Calculated properties

Q: What does HSE06@PBE give for Rb₂CaHfSe₄ (#12) (+3.6% uniaxial strain along [100], other dimensions held)?
A: The computed VBM–CBM gap is 1.92 eV.

Task: estimate the HSE06+D3(BJ) result for Cd₃S₂Se (#119).
Answer: computed VBM–CBM gap 1.92 eV

In experiments on SnO2 (P42/mnm), the band gap is 3.7 eV (n-type).
Q: What does r²SCAN+rVV10 give for rutile tin dioxide (#136) (+3.38% shear strain between [100] and [001])?
A: The computed VBM–CBM gap is 1.56 eV.

Q: What does rev-vdW-DF2 give for WSTe (#187) (+1% uniaxial strain along [1-100])?
A: The computed VBM–CBM gap is 0.00 eV.

Task: estimate the HSE06@PBE result for Ge₂Si (#74) (+0.75% shear strain between [001] and [100]).
Answer: computed VBM–CBM gap 0.96 eV

Q: What does r2SCAN give for a sheet of HfSnS2Se2 (on the lattice of HfTiS2Se2)?
A: The computed VBM–CBM gap is 0.00 eV.

Q: What does PW91 give for SrLu₂SnO₆ (#155) (on the lattice of SrSc2SnO6)?
A: The computed VBM–CBM gap is 0.87 eV.

When unstrained TiO2 (phase not stated) is measured, the band gap is 3.1 eV (approximate).
Q: What does HSE06 give for titanium dioxide (#225) (on the lattice of HfO2)?
A: The computed VBM–CBM gap is 2.34 eV.

Task: estimate the r2SCAN result for ordered Al₀.₅InGa₀.₅O₃ (#146).
Answer: computed VBM–CBM gap 2.83 eV

Experiment gives TiS2 (1T, P-3m1) at ambient pressure a band gap of 0.17 eV.
Task: estimate the GFN1-xTB (tight binding) result for TiS2 (I-42d) (at 0.5 GPa) (remark: doubtful: it relaxed to a cell whose proportions differ from the given one's by over 8%).
Answer: computed VBM–CBM gap 1.25 eV

Q: What does PBEsol give for MnFeCo₆ (#123) (+2.4% biaxial strain in the (100) plane)?
A: The computed VBM–CBM gap is 0.00 eV.

In experiments on unstrained Gd2O3 (cubic, Ia-3), the band gap is 5.4 eV.
Q: What does PBE give for gadolinium oxide (#164) (on the lattice of La2O3)?
A: The computed VBM–CBM gap is 2.46 eV.

Q: What does PBE give for Na₄AgTl₃ (#115)?
A: The computed VBM–CBM gap is 0.00 eV.

Task: estimate the LDA result for MnFePt (#156) (on the lattice of MnFeNi).
Answer: computed VBM–CBM gap 0.00 eV

Task: estimate the GLLB-SC result for Cs2Se3 (Cmc21).
Answer: computed VBM–CBM gap 1.92 eV

Measurements on unstrained ScS (Fm-3m) find a band gap of 0 eV (a metal, no gap).
Q: What does WC give for rock-salt scandium monosulfide (#225) (+2% biaxial strain in the (001) plane)?
A: The computed VBM–CBM gap is 0.00 eV.